First-principles data

In2AlSb3 (P3m1), +2% strain applied along the [11-20] axis by GW (G0W0@PBE) (remark: doubtful: the step to a band edge, which was taken from another method's bands, may not hold here) => calculated band gap 0.81 eV
Mn2IrCoGe2 (P-6m2), +1% biaxial strain parallel to (0001) by DFT (PBEsol) => strain normal to the (0001) plane -0.532 %
Cd5S2SeTe2 (R3m) by DFT (r2SCAN) => volume 29.8 Å³/atom
LiAgH2 (Pmn21) by DFT (PBE) => volume 10.6 Å³/atom
Mg17La2 (P63/mmc), -3% biaxial strain parallel to (11-20) by DFT-LDA => density of states within about 0.4 eV of the Fermi level 0.393 states/eV per atom
NiAs-type vanadium phosphide (P63/mmc) by DFT (PBEsol) => density 5.287 g/cm³, mean distance to the nearest neighbour 2.368 Å, lattice constant a 3.083 Å, lattice constant c 6.250 Å, mean distance from the P site to its 6 nearest neighbours 2.369 Å [experiment: density 4.7 g/cm³ (NiAs type, 298 K), a = 3.18, c = 6.22 Å (powder X-ray diffraction)]
HgGaO2 (P4mm) by PBE+D3(BJ) => volume 14.8 Å³/atom
SiGe (Pmma) by DFT (PBE) => lowest optical phonon at the zone centre (negative if imaginary) 98.31 cm⁻¹
Ag2Ni3Sn2 (C2/m), -2.4% biaxial strain parallel to (001) by DFT (PBEsol) => calculated band gap 0.00 eV
Ru11Rh (Amm2), -2.4% biaxial strain parallel to (010) by PET-OMat-S (machine-learned potential) => energy relative to the unstrained cell 31.26 meV/atom, mean in-plane stress, positive in tension -15.81 GPa
Ta2Nb3N5 (P-6m2) by SevenNet-l3i5 (machine-learned potential) => lowest optical phonon at the zone centre (negative if imaginary) 85.97 cm⁻¹
MnWF6 (R-3), -1.6% biaxial strain parallel to (0001) by PET-OMat-S (machine-learned potential) => volume 16.3 Å³/atom
ilmenite-type zinc metastannate by GLLB-SC => calculated band gap 3.11 eV [experiment: band gap 3.7 eV (powder, optical absorption)]
B1 magnesium telluride by PET-OMAD-S (machine-learned potential) => bulk modulus 53 GPa
HfPtTe4 (P2/m) by DFT (PBE) => density of states within about 0.2 eV of the Fermi level 0.361 states/eV per atom
CrMoO6 (Pm) by LDA+U (remark: doubtful) => hole mass (harmonic mean over directions) 1.555 m_e
8H-ZnS (P63mc), -0.8% biaxial strain in the (0001) plane by DFT (r2SCAN) => volume 19.3 Å³/atom [experiment: unstrained ZnS (8-layer polytype, P63mc): volume 19.71 Å³/atom (diffraction)]
gallium(III) sulfide (Imm2), external pressure of 2 GPa by HSE06@PBE => calculated smallest direct gap 2.864 eV [experiment: Ga2S3 (Cc) at ambient pressure: band gap 3.2 eV]
T′-La2PdO4 (I4/mmm), external pressure of 6 GPa by DFT (r2SCAN) (remark: doubtful) => density of states within about 0.2 eV of the Fermi level 0.254 states/eV per atom
Co3NiSi8 (C2/m), +3% biaxial strain parallel to (100) by DFT (PBE) => volume 13.4 Å³/atom
Sr3Eu2Ga9 (R-3m) by PBE+U => formation energy -0.44 eV/atom
Ba2ZrTiO6 (Fm-3m) by DFT (r2SCAN) (remark: doubtful) => hole mass (harmonic mean over directions) 1.240 m_e
TiRu2Al (P4/mmm) by DFT (PBE) => density of states within about 0.2 eV of the Fermi level 0.639 states/eV per atom, mean Fermi velocity 3.787 10⁵ m/s
PdRuSi (P-62m) by DFT (PBE) => density of states within about 0.2 eV of the Fermi level 0.873 states/eV per atom, spin polarisation near the Fermi level -10.10 %, largest spin moment on one atom 0.242 μB